DFT results

We ran PBEsol on CdNi3O4 (space group No. 221) (remark: doubtful) and found that its net moment is 0.2 μB per atom.
When CoHg5O6 (space group No. 156) is calculated with LDA, the net moment is 0.3 μB per atom.
We ran PBE on PdFePt3Ni3 (space group No. 115) and found that its net moment is 0.8 μB per atom.
As measured, MnB (Pnma) at ambient pressure has a saturation moment per atom of 0.9182 μB (powder, magnetometry). We ran r²SCAN on beta-manganese monoboride (under 4.5 GPa pressure) and found that its net moment is 1.0 μB per atom.
When ScBi2FeO6 (space group R3) (+3% biaxial strain in the (0001) plane) is calculated with PBE0, the net moment is 0.5 μB per atom.
We ran PBEsol on PtNiCu3 (space group No. 160) and found that its net moment is 0.1 μB per atom.
We ran PBE0 on LuCrO3 (space group Pnma) (at 6 GPa) (remark: not the ground state) and found that its net moment is 0.6 μB per atom.
When NaY2FeO6 (space group No. 148) is calculated with mBJ, the net moment is 0.3 μB per atom.